Compound & Space group & Functional & Volume [Å³ per atom] & experiment \\
\hline
monoclinic KInS₂ & C2/c, monoclinic & vdW-DF3-opt2 & 27.8 & volume = 27.91 Å³/atom (diffraction) \\
rhombohedral Sn₄As₃ & R3̄m, rhombohedral & PBE0 & 25.6 & volume = 24.76 Å³/atom (diffraction) \\
α-ZrSi & - & DFT (r2SCAN) & 17.7 & volume = 17.41 Å³/atom (diffraction) \\
hexagonal BiTeCl & P6₃mc, hexagonal & r2SCANh & 34.6 & - \\
C15 ZrFe₂ & - & revTPSS & 14.0 & volume = 14.83 Å³/atom (diffraction) \\
blue vitriol (CuSO₄·5H₂O) & - & BLYP & 9.7 & volume = 8.55 Å³/atom (295 K, diffraction) \\
orthorhombic TmAu₃ & Pmmn, orthorhombic & DFT (PBEsol) & 18.6 & volume = 18.83 Å³/atom (diffraction) \\
inverse spinel NiFe₂O₄ & Imma, orthorhombic & optB86b-vdW & 10.1 & - \\